First-principles data

formula & symmetry & case & method & remark & result & measured \\
\hline
Mn2Ge & No. 194 & +4.5% shear strain between [0001] and [11-20] & HSE06 & doubtful & elastic strain energy 2.705 meV atom⁻¹; tangential stress 1.092 GPa & - \\
ZnCuZrHf & No. 99 & - & r2SCAN & - & cell volume per atom 17.5 A^3/atom & - \\
YKS2 & No. 166 & +1% biaxial strain in the (11-20) plane & PET-OMAD-S (machine-learned potential) & - & cell volume per atom 25.4 A^3/atom & unstrained YKS2 (R-3m): volume = 25.54 Å³/atom (293 K, diffraction) \\
Hg2Ge2P3As & C2 & - & r2SCAN+rVV10 & - & cell volume per atom 22.8 A^3/atom & - \\
In2Zn3O6 & No. 160 & - & r2SCAN & - & cell volume per atom 12.7 A^3/atom & - \\
calcium indium oxide (CaIn2O4) & No. 63 & +1.5% biaxial strain in the (100) plane & SevenNet-l3i5+D3(BJ) (machine-learned potential) & - & cell volume per atom 13.1 A^3/atom & - \\
Sc2GeC & No. 160 & - & HSE06 & - & minimum optical phonon frequency ω_min at the Γ point (imaginary modes negative) 104.2 cm⁻¹ & - \\
BiMg2SbO6 & No. 148 & - & PBEsol+U+D3(BJ) & - & calculated E_gap 2.80 eV & - \\
AgTaWMo & Pmmm & - & HSEsol & without LO-TO splitting & top zone-centre optical mode 258 cm⁻¹ & - \\
ThOsH6 & R-3m & - & PBEsol & without LO-TO splitting & top zone-centre optical mode 2046 cm⁻¹ & - \\
CuCo2Ti3 & No. 123 & - & EAM (force field) & - & minimum optical phonon frequency ω_min at the Γ point (imaginary modes negative) 127.9 cm⁻¹ & - \\
Cu5Rh & No. 65 & +3.6% shear strain between [100] and [001] & HSE12s & - & near-Fermi-level density of states (DOS, window half-width ≈ 0.2 eV) 0.252 states/eV per atom; elastic strain energy 2.942 meV atom⁻¹; tangential stress 2.161 GPa & - \\
AlInLi2Se3S & No. 8 & - & PET-MAD-S 1.6 (machine-learned potential) & - & cell volume per atom 23.6 A^3/atom & - \\
Ga2Pt3Sr & No. 191 & - & LDA & - & near-Fermi-level density of states (DOS, window half-width ≈ 0.2 eV) 0.251 states/eV per atom & - \\
W2Ta & No. 227 & on the lattice of TaV2 & TPSS & - & near-Fermi-level density of states (DOS, window half-width ≈ 0.2 eV) 0.889 states/eV per atom & - \\
TiHfN2S & No. 107 & -1% biaxial strain in the (001) plane & LC-ωPBE+SOC & without LO-TO splitting & top zone-centre optical mode 726 cm⁻¹ & - \\